Calculated properties

Task: estimate the GGA-PBEsol result for Ra2AcBiO6 in R-3.
Answer: volumetric mass density 9.12 g/cm^3

Q: What does r²SCAN give for BaCu2GeSe4 in P2/c, No. 13?
A: The magnetic moment is 0.00 μ_B/atom.

Task: estimate the r²SCAN result for Rb3PdH5 in P4/mbm, No. 127.
Answer: volumetric mass density 3.40 g/cm^3, energy relative to competing phases -1 meV per atom and E_coh 2.33 eV atom⁻¹

In experiments on Nb (Im-3m), the bulk modulus is 170.2 GPa (300 K).
Q: What does r²SCAN give for Nb?
A: The K0 is 176 GPa.

Q: What does HSE give for Ba2LaAuO6 in C2/m, No. 12?
A: The calculated lowest direct bandgap is 3.44 eV.

Q: What does HSE give for NaPS2 in Cm, No. 8?
A: The calculated bandgap is 1.32 eV.

In experiments on SrTa2O6 (Pnma), the volume is 13.12 Å³/atom (diffraction).
Q: What does r2SCAN+rVV10 give for SrTa2O6 in Pnma, No. 62?
A: The atomic volume is 13.0 Å³/atom.

Q: What does r²SCAN give for Zr2RhPd in P4/mmm, No. 123?
A: The atomic volume is 18.1 Å³/atom.

Q: What does r2SCAN+rVV10 give for Cu2PtCl6 in C2/m, No. 12 (remark: the magnetic order is undecided)?
A: The maximum magnetic moment on an individual atom is 0.57 Bohr magnetons, the magnetization is 0.00 T and the energy of the lowest non-ferromagnetic order relative to the ferromagnetic state is -2 meV per magnetic atom.

Q: What does GGA-PBE give for Be2B3 in R-3m, No. 166?
A: The G-modulus is 174 GPa and the E is 398 GPa.

Task: estimate the r2SCAN+rVV10 result for KB3O5 in P212121, No. 19.
Answer: calculated bandgap 6.40 eV

Q: What does r²SCAN give for SrLaTi2O6 in I-42m?
A: The enthalpy of formation is -3.51 eV atom⁻¹.

Q: What does r2SCAN+U give for CoPa2O6 in C2/c, No. 15?
A: The volumetric mass density is 9.10 g/cm^3 and the energy relative to competing phases is 6 meV per atom.

Task: estimate the r²SCAN result for GdPd2Bi in Fm-3m.
Answer: magnetic moment 0.00 μ_B/atom

Task: estimate the r²SCAN result for Ra4BaO5 in P63/mmc, No. 194.
Answer: calculated bandgap 2.38 eV

Measurements on Cs2AgIBr2 (Pnma) find an optical gap of 3.53 eV (powder, UV-vis spectrum).
Q: What does HSEsol give for Cs2AgIBr2 in Pnma, No. 62?
A: The calculated lowest direct bandgap is 3.66 eV, the volumetric mass density is 4.53 g/cm^3 and the energy relative to competing phases is 26 meV per atom.

Task: estimate the r2SCAN+rVV10 result for Ba3PtI4 in P63/m, No. 176.
Answer: volumetric mass density 5.93 g/cm^3, energy relative to competing phases 66 meV per atom and E_coh 4.05 eV atom⁻¹

Task: estimate the HSE result for KEr2CuSe4 in Cmcm, No. 63 (remark: 4f levels left out).
Answer: calculated lowest direct bandgap 2.00 eV

Experimentally, SbSeI (Pnma) has a density of 5.88 g/cm³ (298 K, X-ray).
Task: estimate the r2SCAN+D4 result for SbSeI in Pnma, No. 62.
Answer: volumetric mass density 5.57 g/cm^3

Q: What does r²SCAN give for Pa2NiAsP in P63/mmc, No. 194?
A: The minimum plasma frequency over all directions is 0.46 eV, the free-carrier plasma frequency along the direction where it is highest is 0.69 eV, the square root of the Fermi-surface average of v_F² is 1.19 10⁵ m/s, the electron mean free path–resistivity product λρ_0 is 209.9 10⁻¹⁶ Ω m², the (ρλ)_min (best transport axis) is 145.3 10⁻¹⁶ Ω m² and the resistivity–mean free path product along the least favorable axis is 269.9 10⁻¹⁶ Ω m².

Task: estimate the r2SCAN+D4 result for LiOH in P4/nmm.
Answer: calculated lowest direct bandgap 4.94 eV

Q: What does r²SCAN give for ZrMnGeH in P4/nmm?
A: The maximum magnetic moment on an individual atom is 2.55 Bohr magnetons, the magnetization is 0.55 T, the magnitude of the spin polarisation P at the Fermi energy is 3 % and the energy of the lowest non-ferromagnetic order relative to the ferromagnetic state is 35 meV per magnetic atom.

Task: estimate the r²SCAN result for MgGa2Te4 in I-4.
Answer: volumetric mass density 4.89 g/cm^3, energy relative to competing phases -7 meV per atom and E_coh 2.95 eV atom⁻¹

Task: estimate the GGA-PBE result for Ni3O5 in C2/c, No. 15.
Answer: G-modulus 75 GPa and E 199 GPa